Computed values

We ran GGA-PBEsol on TaNbSi (space group Fmmm) (remark: without LO-TO splitting) and found that its highest Γ-point phonon frequency is 428 cm⁻¹.
When Cd3S2Se (space group Imm2) is calculated with r²SCAN (remark: without LO-TO splitting), the highest Γ-point phonon frequency is 283 cm⁻¹.
When Cs2GeCl5Br (space group I4mm) is calculated with GGA-PBEsol (remark: without LO-TO splitting), the highest Γ-point phonon frequency is 296 cm⁻¹.
We ran MACE-MPA-0 (machine-learned potential) on BaCaSr4In2O2 (space group I4/mmm) ([001]–[100] shear strain: +2.25%) (remark: without LO-TO splitting) and found that its highest Γ-point phonon frequency is 252 cm⁻¹.
When BAl4Sb3As2 (space group R3m) is calculated with r²SCAN (remark: without LO-TO splitting), the highest Γ-point phonon frequency is 597 cm⁻¹.
When SnGe5Si2 (space group Pmm2) is calculated with GFN1-xTB (tight binding) (remark: without LO-TO splitting), the highest Γ-point phonon frequency is 340 cm⁻¹.
When MoRu3 (space group P63/mmc) (on the lattice of MoCo3) is calculated with r²SCAN (remark: without LO-TO splitting), the highest Γ-point phonon frequency is 376 cm⁻¹.
When B2NP (space group P-4m2) is calculated with GGA-PBEsol (remark: without LO-TO splitting), the highest Γ-point phonon frequency is 910 cm⁻¹.
We ran rVV10 on Sn3S2Se4 (space group P-3m1) (remark: without LO-TO splitting) and found that its highest Γ-point phonon frequency is 297 cm⁻¹.
When YScZn4 (space group C2/m) is calculated with HSE (remark: without LO-TO splitting), the highest Γ-point phonon frequency is 218 cm⁻¹.
When KCuO (space group I4/mmm) is calculated with GGA-PBEsol (remark: without LO-TO splitting), the highest Γ-point phonon frequency is 606 cm⁻¹.
When HfMoGe4 (space group C2/m) is calculated with GGA-PBEsol (remark: without LO-TO splitting), the highest Γ-point phonon frequency is 228 cm⁻¹.
When CdSnSeTe (space group R3m) is calculated with LDA (remark: without LO-TO splitting), the highest Γ-point phonon frequency is 188 cm⁻¹.
We ran r²SCAN on Co2LiSn (space group Fm-3m) (remark: without LO-TO splitting) and found that its highest Γ-point phonon frequency is 432 cm⁻¹.
We ran r2SCAN+D4 on NaLiSrSiO4 (space group I-4) (biaxial ε∥ = -2%, (001) plane) (remark: without LO-TO splitting) and found that its highest Γ-point phonon frequency is 893 cm⁻¹.
When ZrW2C (space group P6_3/mmc) is calculated with GGA-PBEsol (remark: without LO-TO splitting), the highest Γ-point phonon frequency is 672 cm⁻¹.
We ran MACE-MPA-0 (machine-learned potential) on AgCuAl4 (space group P4/mmm) (using the AgCuGa4 cell parameters) (remark: without LO-TO splitting) and found that its highest Γ-point phonon frequency is 263 cm⁻¹.
When Na3Ba2CaP2As (space group Amm2) is calculated with PET-MAD-S 1.6 (machine-learned potential) (remark: without LO-TO splitting), the highest Γ-point phonon frequency is 230 cm⁻¹.
We ran GGA-PBEsol on KICl2 (space group R-3m) (remark: without LO-TO splitting) and found that its highest Γ-point phonon frequency is 260 cm⁻¹.
When Ga8TeSe7 (space group P3m1) (-1.5% [11-20] uniaxial strain) is calculated with rVV10 (remark: without LO-TO splitting), the highest Γ-point phonon frequency is 286 cm⁻¹.
We ran HSE on L12 HfIr3 (remark: without LO-TO splitting) and found that its highest Γ-point phonon frequency is 179 cm⁻¹.
We ran MACE-MPA-0 (machine-learned potential) on AgHg2BSe4 (space group I-4) (+1.6% biaxial strain in the (001) plane, other dimensions held) (remark: without LO-TO splitting) and found that its highest Γ-point phonon frequency is 459 cm⁻¹.
When β-MoSi2 ([1-100]–[0001] shear strain: +3.6%) is calculated with r²SCAN (remark: without LO-TO splitting), the highest Γ-point phonon frequency is 420 cm⁻¹. As measured, unstrained MoSi2 (I4/mmm) has a highest zone-centre phonon of 440 cm⁻¹ (Raman scattering).
We ran rVV10 on W3MoS5Se3 (space group P3m1) (+0.8% [11-20] uniaxial strain) (remark: without LO-TO splitting) and found that its highest Γ-point phonon frequency is 434 cm⁻¹.